Computed values

[HSE] PbSr4O5 (C2/m, no. 12): calculated least direct gap = 3.90 eV
[GGA-PBE] Ta4ZnB4 (Immm): energy of formation = -0.61 eV per atom
[GGA-PBE] Pb3I5Cl (P-1, no. 2): energy of formation = -0.74 eV per atom
[r2SCAN+U+V (U and V by linear response)] Fe2ClF5 (Imm2), element: Fe: largest moment of an atom by r2SCAN+U+V = 4.06 μB
[r²SCAN] BeSiF6 (Fm-3m, no. 225): calculated least direct gap = 9.06 eV
[PET-MAD, harmonic, on a structure that the potential relaxed and DFT didn't] HgCs2Cl4 (Ama2, no. 40): lowest optical phonon at Γ (negative if imaginary) by a learned potential = 20 cm⁻¹, highest phonon at Γ without the LO shift by a learned potential = 241 cm⁻¹, lowest phonon among the waves that double the cell (negative if imaginary) by a learned potential = 5 cm⁻¹, most imaginary phonon (negative, or 0 if there is none) by a learned potential = 0 cm⁻¹, top of the phonon spectrum by a learned potential = 244 cm⁻¹, mean phonon frequency by a learned potential = 96 cm⁻¹
[r²SCAN] Na5TlGa4 (I41/a): net moment = 0.00 μB per atom
[r2SCAN+rVV10] ZnIn2Se4 (I-4): volume = 26.8 Å³ per atom [experimental value: volume 26.60 Å³/atom (diffraction)]
[GGA-PBE] PdTiSb (P4/nmm, no. 129): density = 8.16 g/cm³, energy above competing phases = 35 meV/atom, cohesive energy = 4.39 eV/atom, states at Fermi level = 0.89 per eV per atom
[r²SCAN] V2HfLi2O5 (P-1, no. 2): largest atomic moment = 2.06 μB, magnetisation = 0.00 T, lead of parallel spins over the best other order = -298 meV per magnetic atom
[HSE] 2H-SiC: calculated least direct gap = 5.06 eV [experimental value: SiC (3C, F-43m): smallest direct gap 6.0 eV (298 K)]
[a fit to the RPA's screening (on r2SCAN's bands)] NaCl-type MgSe: inverse range of the screening = 1.23 Å⁻¹